Simulation summary

K3Cs3Sb2 in #166
functional: SG4
average volume per atom: 56.3 A^3/atom

C13H6Te12 in #2
functional: TM
remark: doubtful: it includes the strain energy of another functional's geometry
E_form: 0.53 eV atom⁻¹

Al6Ag2CoRu in #156, biaxially strained by -1.2% in the (10-10) plane
functional: r²SCAN
c-axis lattice parameter: 10.24 Å
mass per unit volume: 5.728 g/cm³
mean NN distance: 2.477 Å
shortest Al–neighbor distance in the first coordination shell: 2.427 Å
maximum first-shell bond length around aluminum: 2.845 Å
strain component in the direction normal to (10-10): 0.886 %

C7H7NO2S4 in #14, P = 2 GPa
functional: rVV10
calculated energy band gap: 1.23 eV

chalcopyrite GaCuS2
functional: PBEsol
average volume per atom: 18.3 A^3/atom
measured: volume = 18.72 Å³/atom (diffraction)

NbHf2S5Te in #8, uniaxial strain ε = -1.5% along [100]
functional: rev-vdW-DF2
density of states N(E) averaged over approximately EF ± 0.2 eV: 0.386 states/eV per atom
strain energy Es: 2.001 meV per atom
uniaxial stress (tension positive): -1.850 GPa

Ir4AgPt2Ru in #166
functional: GAM
remark: doubtful: it includes the strain energy of another functional's geometry
E_form: 0.50 eV atom⁻¹

chalcopyrite CuBSe2, biaxially strained by -4.5% in the (001) plane
functional: HSE06
a: 5.083 Å
c-axis lattice parameter: 10.03 Å
mass per unit volume: 5.954 g/cm³
mean NN distance: 2.131 Å
shortest Se–neighbor distance in the first coordination shell: 2.062 Å
maximum first-shell bond length around selenium: 2.062 Å

RuPdBaGe2 in #119
functional: PBEsol+SOC
density of states N(E) averaged over approximately EF ± 0.2 eV: 0.344 states/eV per atom

CoFe6Mn in #25
functional: MEAM (force field)
remark: without LO-TO splitting
maximum zone-center phonon frequency (no LO-TO splitting): 298 1/cm

Ru7V in #225
functional: MACE-MPA-0 (machine-learned potential)
average volume per atom: 14.0 A^3/atom

L10 RhV, uniaxial strain ε = -1% along [100]
functional: HSE06
calculated energy band gap: 0.00 eV

NbMn2MgO6 in #1
functional: optPBE-vdW
max. atomic spin moment ms: 4.231 μ_B

IrY3 in #63
functional: LDA
density of states N(E) averaged over approximately EF ± 0.2 eV: 1.210 states/eV per atom

Ga3PAsSb in #156
functional: PBEsol
E_form: -0.22 eV atom⁻¹

AlNi8 in #139, in the unit cell of Cr8Al
functional: r²SCAN
calculated energy band gap: 0.00 eV

MnRh2In in P4/mmm, +1% biaxial strain in the (001) plane
functional: HSE06
calculated energy band gap: 0.00 eV

TlHBr2 in #140, +1.5% [110]/[001] shear strain
functional: PBEsol
calculated energy band gap: 2.05 eV

Zn3Ga2Se6 in R3
functional: HSEsol
calculated energy band gap: 2.11 eV

La3Mn2N3P2 in I4/mmm
functional: vdW-DF2
remark: doubtful: it includes the strain energy of another functional's geometry
E_form: -1.24 eV atom⁻¹

Co2Rh2NiAg in Amm2
functional: r²SCAN
magnetic moment: 1.12 Bohr magnetons per atom

wolframite-type MoZnO4
functional: B3PW91
calculated smallest valence-to-conduction band gap at the same k-point: 4.039 eV
median of the optical transition energies: 7.708 eV
measured: band gap = 3.22 eV (wolframite)

Ga4Ca2SrO9 in #155
functional: MACE-MPA-0+D3(BJ) (machine-learned potential)
E_form: -2.43 eV atom⁻¹

BaSrZrTiO6 in F-43m, +3% uniaxial strain along [001]
functional: rev-vdW-DF2
me*: 0.61 mₑ